[r2SCAN] Ba₅CoPb₃O₁₂ in Cm: net magnetization = 0.14 Bohr magnetons per atom
[r2SCAN] Mn3AsO4F3 in R3: net magnetization = 0.00 Bohr magnetons per atom
[r2SCAN] PbSrHf₂O₆ in Pmm2: formation energy = -3.19 eV per atom
[r2SCAN] tetragonal BaTiO₃, +1% (100) biaxial strain: frequency of the lowest Γ-point optical mode (negative values denote imaginary frequencies) = -179.3 cm⁻¹, direction-averaged optical dielectric constant = 5.379, polarization-averaged long-wavelength refractive index = 2.319; vs observed: unstrained BaTiO3 (P4mm): electronic permittivity = 5.4, refractive index = 2.4 (average)
[Stillinger-Weber (force field)] greenockite (CdS), -2.4% (0001) biaxial strain: E_strain = 12.89 meV atom⁻¹, average in-plane stress (tensile positive) = -3.588 GPa
[PBE] Hf₂GeTiO₈ in P-42m: formation energy = -2.90 eV per atom
[PBEsol] SnSiO₄ in P2₁, -1% (010) biaxial strain: mh* (harmonic average over directions) = 4.629 m_e, E_strain = 0.791 meV atom⁻¹, average in-plane stress (tensile positive) = -0.493 GPa
[LDA] InGaSSe, 2D slab: E_vac − E_CBM = 4.65 eV
[HSE06+D3(BJ)-ATM] delafossite ScCuO₂ in R-3m, under +1.5% shear between [11-20] and [1-100]: calculated minimum direct band gap = 3.641 eV; vs observed: unstrained ScCuO2 (3-layer polytype, R-3m): optical gap = 3.88 eV (powder, UV-vis absorption spectra)
[GW (G0W0 from PBE)] h-BN in P63/mmc: calculated bandgap = 5.08 eV; vs observed: band gap = 6.4 eV (hexagonal, approximate)
[rSCAN] TlAl₂CP in P4mm (remark: doubtful: it includes the strain energy of another functional's geometry): formation energy = -0.02 eV per atom
[HSE06] AsCl₃, 2D slab: E_vac − E_CBM = 3.96 eV